Calculations on RbKGeBr₄ (space group I4mm, no. 107) with r2SCAN+rVV10 shifted to the HSE06 gap yield a static index of refraction (electronic only) of 2.21, an optical permittivity ε_opt of 4.90, a refractive index at a wavelength of 589 nm of 2.27, a long-wavelength birefringence of 0.401, a birefringence (λ = 589 nm) of 0.385 and an energy at which direct absorption first reaches 1 per micrometre of 1.54 eV.
Calculations on Ca₂MgAl₂Si₃O₁₂ (space group P1̄, no. 2) with r2SCAN yield an avg. Bader vol. (Ca) of 11.4 Å3, an avg. Bader vol. (Mg) of 4.5 Å3, an avg. Bader vol. (Al) of 3.4 Å3, an avg. Bader vol. (Si) of 2.8 Å3 and an avg. Bader vol. (O) of 14.4 Å3.
Calculations on MgFePd₂ (space group P4/mmm, no. 123) with r2SCAN yield an average interband ε₂ between 800 and 2500 nm of 47.
With r2SCAN, we obtain for BaAg₂Sn₂ (space group P4/nmm, no. 129) a volume per atom of 26.9 Å3/atom. In the lab, BaAg2Sn2 (I4/mmm) shows a volume of 26.26 Å³/atom (diffraction).
Calculations on Ca₂InSbO₆ (space group C2/m, no. 12) with r2SCAN yield an unsigned quadrupole coupling constant (QCC) of In of 50.7 MHz, a highest In NQR frequency of 7.75 MHz, a principal component of the electric field gradient at the antimony site of -1.10 ×10²¹ V/m², a η_Q(Sb) of 0.72, an unsigned quadrupole coupling constant (QCC) of Sb of 14.5 MHz and a highest Sb NQR frequency of 4.02 MHz.
Calculations on Sc₄Pd₉Al₂₄ (space group P1̄, no. 2) with r2SCAN yield a d_NN(Pd–Al) of 2.45 angstrom and a d_NN(Sc–Al) of 2.98 angstrom.
Calculations on TlPuGeS₄ (space group P1̄, no. 2) with HSE06 yield a computed band-gap energy of 2.53 eV.
Calculations on Sr₂IrIn (space group Amm2, no. 38) with r2SCAN yield an interband ε_2 at 0.5 eV of 54, an interband ε_2 at 0.75 eV of 26, an interband ε_2 at 1 eV of 19, an interband ε_2 at 1.25 eV of 22, an interband ε_2 at 1.5 eV of 19 and an interband ε_2 at 2 eV of 12.
Calculations on TlPbPO4 (space group P21/m) with r2SCAN+rVV10 yield an effective hole mass along a direction tilted 12° from the c axis of 1.5 m₀, a hole effective mass along [010] of 1.6 m₀ and a hole effective mass m_h* at 12° from the (100) normal of 2.7 m₀.
Calculations on Cs₄CaCd₃Cl₁₂ (space group Im3̄m, no. 229) with HSE06 yield a computed SOC-corrected band gap of 4.10 eV.
With r2SCAN+U, we obtain for AmV₂O₅ (space group Pmmn, no. 59) an enthalpy of formation of -2.77 eV atom⁻¹.
Calculations on Ca2HgPb (space group Fm-3m) with r2SCAN yield a mean net atomic charge of Ca from Bader analysis of 1.36 e, a mean net atomic charge of Hg from Bader analysis of -1.02 e and a mean net atomic charge of Pb from Bader analysis of -1.70 e.
With r2SCAN+U, we obtain for Ca₂MnTaO₆ (space group P1̄, no. 2) a mean net atomic charge of Ca from Bader analysis of 1.61 e, a mean net atomic charge of Mn from Bader analysis of 1.86 e, a mean net atomic charge of Ta from Bader analysis of 2.97 e and a mean net atomic charge of O from Bader analysis of -1.34 e.
With HSE06, we obtain for Ag₃SiTe₄ (space group Pmn2₁, no. 31) a computed SOC-corrected band gap of 0.00 eV.
With r2SCAN+U, we obtain for Cs₂RbMn₂F₇ (space group I4/mmm, no. 139) a first-order pressure coefficient of the electronic gap of 54.2 meV/GPa, a computed ∂E_g/∂(ln V) of -2.46 eV, a computed V(∂E_g^dir/∂V) of -2.48 eV, a volume dependence of the magnetic moment, ∂ln m/∂ln V of 0.04 and an incompressibility K of 45.3 GPa.
Calculations on Ca₄GaSn₃ (space group Pmm2, no. 25) with r2SCAN yield a stiffness matrix element C44 of 19.3 GPa, a stiffness matrix element C55 of 30.3 GPa and a stiffness matrix element C66 of 36.4 GPa.
Calculations on Li3PaPu2Te6 (space group C2/m) with r2SCAN+rVV10 yield a volume per atom of 29.8 Å3/atom.
With r2SCAN, we obtain for CaAu4In (space group Cmcm) a principal component of the electric field gradient at the calcium site of 1.11 ×10²¹ V/m², a η_Q(Ca) of 0.37, an unsigned quadrupole coupling constant (QCC) of Ca of 1.09 MHz, a highest Ca NQR frequency of 0.231 MHz, a principal component of the electric field gradient at the indium site of -9.34 ×10²¹ V/m² and a η_Q(In) of 0.94.
Calculations on Rb₂SrUS₄ (space group P2/m, no. 10) with r2SCAN+rVV10 yield a volume per atom of 29.2 Å3/atom.
Calculations on SrPtAl (space group P4/nmm, no. 129) with r2SCAN yield a Fermi-level density of states g(E_F) in the presence of SOC of 0.60 per eV per atom.
With r2SCAN+rVV10, we obtain for Sc(IO₃)₃ (space group R3̄, no. 148) a principal component of the electric field gradient at the scandium site of 1.38 ×10²¹ V/m², a η_Q(Sc) of 0.00, an unsigned quadrupole coupling constant (QCC) of Sc of 7.32 MHz, a highest Sc NQR frequency of 1.57 MHz, a principal component of the electric field gradient at the iodine site of -58.3 ×10²¹ V/m² and a η_Q(I) of 0.13.
Calculations on ZrTaNbIr (space group F4̄3m, no. 216) with r2SCAN yield an enthalpy of formation of -0.45 eV atom⁻¹.
With r2SCAN, we obtain for Hf₂Ru₃In (space group P4/mmm, no. 123) an unsigned quadrupole coupling constant (QCC) of In of 76.2 MHz and a highest In NQR frequency of 12.7 MHz.
With r2SCAN, we obtain for Sc₅CoIn₄ (space group P4/mmm, no. 123) a principal component of the electric field gradient at the cobalt site of 3.78 ×10²¹ V/m², a η_Q(Co) of 0.00, an unsigned quadrupole coupling constant (QCC) of Co of 38.4 MHz and a highest Co NQR frequency of 8.23 MHz.
With r2SCAN+rVV10, we obtain for PaSe₅ (space group Cmcm, no. 63) an interband ε_2 at 0.5 eV of 1.7, an interband ε_2 at 0.75 eV of 4.8, an interband ε_2 at 1 eV of 6.0, an interband ε_2 at 1.25 eV of 7.8, an interband ε_2 at 1.5 eV of 5.2 and an interband ε_2 at 2 eV of 5.1.
With r2SCAN, we obtain for filled skutterudite LaFe₄Sb₁₂ a bulk modulus B of 72 GPa. As measured, it has a bulk modulus of 89 GPa (skutterudite, 298 K, 99% dense).
With r2SCAN+rVV10, we obtain for MnOSe (space group Pnma, no. 62) a net magnetic moment μ of 0.00 μ_B/atom.
With r2SCAN, we obtain for Ta₂MoCo (space group P4/mmm, no. 123) a saturation magnetization of 0.23 T and a DOS spin polarization at E_F of 60 %.
With r2SCAN+U, we obtain for MoSi₂O₆ (space group C2/c, no. 15) an average spin moment per Mo atom including induced moments of 2 μ_B.
With r2SCAN, we obtain for La₃MgIr₈ (space group R3m, no. 160) a distance between nearest iridium atoms of 2.65 angstrom, a d_NN(La–Ir) of 3.07 angstrom and a d_NN(Mg–Ir) of 3.07 angstrom.
Calculations on Sc₈P₃NS₄ (space group R3̄m, no. 166) with r2SCAN yield an optical dielectric constant (real part, 633 nm) of 4.2 and a dielectric loss factor ε″ at 633 nm wavelength of 3.4.
Calculations on La₂CoPdO₆ (space group P2₁/c, no. 14) with r2SCAN+U shifted to the HSE06 gap yield a refractive index n at 8° from [100] (λ = 589 nm) of 2.98, a b-axis refractive index at 589 nm of 3.04 and a 589 nm index of refraction with vibration direction nearly normal to (001) of 3.04.